DFT-PBEsol predicts that HfVN<sub>2</sub> (P4/mmm) (spins alternating (100) planes) has a volume of 10.2 Å³/atom.
PW91+U predicts that CaZnNI (R3m) has a volume of 19.6 Å³/atom.
DFT (r2SCAN) predicts that KNaH<sub>4</sub>N<sub>2</sub> (Pm) (at 1.5 GPa) has a volume of 11.0 Å³/atom.
DFT-PBE predicts that AgGeN (P63mc) has a volume of 14.6 Å³/atom.
DFT-PBEsol predicts that BaAu<sub>2</sub> (P6/mmm) has a volume of 27.4 Å³/atom. Experiment gives it a volume of 27.44 Å³/atom (diffraction).
DFT-PBE predicts that ordered Hf<sub>0.25</sub>Ti<sub>0.75</sub>Si (Pmmm) (-1% biaxial strain in the (001) plane) has a volume of 15.2 Å³/atom.
DFT (r2SCAN) predicts that In<sub>2</sub>Ga<sub>2</sub>P<sub>2</sub>SbAs (P1) has a volume of 25.6 Å³/atom.
PET-OMAD-S (machine-learned potential) predicts that TaNbCN (P3m1) (+1% uniaxial strain along [1-100]) has a volume of 11.0 Å³/atom.
MACE-MPA-0 (machine-learned potential) predicts that Sr<sub>4</sub>Nb<sub>2</sub>O<sub>9</sub> (P-3m1) has a volume of 16.0 Å³/atom.
TPSS gives Zr<sub>10</sub>AlPb<sub>6</sub>Sn (P-31m) a volume of 22.5 Å³/atom.
DFT-PBE gives V<sub>2</sub>Nb<sub>3</sub>CN<sub>4</sub> (Immm) a volume of 10.2 Å³/atom.
rev-vdW-DF2 predicts that CuGe<sub>2</sub>Zn<sub>3</sub>O<sub>6</sub> (P4mm) has a volume of 13.8 Å³/atom.
DFT-PBE predicts that SnSi3C2Ge2 (P3m1) has a volume of 16.1 Å³/atom.
WC gives Hf<sub>3</sub>NbO<sub>8</sub> (Amm2) (-3% uniaxial strain along [010]) a volume of 10.7 Å³/atom.
DFT (LDA) predicts that Pd<sub>5</sub>CaSe (P4/mmm) has a volume of 16.1 Å³/atom.
DFT (r2SCAN) gives InGaAl2N4 (Pmm2) a volume of 11.8 Å³/atom.